First-principles data

IrSr₃ in P6₃22 was studied in PBEsol, where its bulk modulus equals 23 GPa.
Co2Cu7Sn3 in Imm2 was studied in MACE-MPA-0 (machine-learned potential), where its bulk modulus equals 126 GPa.
AsPd₅V in P4/mmm was studied in LDA, where its bulk modulus equals 202 GPa.
Within PET-OMat-S (machine-learned potential), Ca₃O₈P₂ in Cmce is found to have a bulk modulus of 88 GPa. Experimentally, Ca3O8P2 (R-3m) has a bulk modulus of 100.2 GPa (powder, 300 K, synchrotron XRD in diamond-anvil cell to 40 GPa).
Within r²SCAN, Rh5Pt in Cmmm is found to have a bulk modulus of 281 GPa.
Within HSE06, Mo₃Ni₂Ru₃ in P4mm is found to have a bulk modulus of 276 GPa.
Within PBEsol, ZrSi2 in P6422 is found to have a bulk modulus of 142 GPa.
GePu₃ in P4mm was studied in PBEsol, where its bulk modulus equals 68 GPa.
Within PBEsol, BaGe₂Ni in Cmcm is found to have a bulk modulus of 73 GPa.
Within N12, RbPbBi in P63mc is found to have a bulk modulus of 16 GPa.
CuFePdPt in F-43m was studied in EAM (force field), where its bulk modulus equals 177 GPa.
Al₅CoPtTa in Pmm2 was studied in SOGGA11, where its bulk modulus equals 133 GPa.
Within r²SCAN, CdMgSe₃Zn in Imm2 is found to have a bulk modulus of 55 GPa.
Co₃Ni₃Pd₂ in Pmmm was studied in PET-OMat-S (machine-learned potential), where its bulk modulus equals 174 GPa.
Within PET-MAD-S 1.6 (machine-learned potential), N₂Ti₃Zn in P6₃/mmc is found to have a bulk modulus of 161 GPa.
Within PBEsol, Co₅Ti in F-43m (keeping the HfCo₅ lattice) (remark: doubtful) is found to have a bulk modulus of 169 GPa.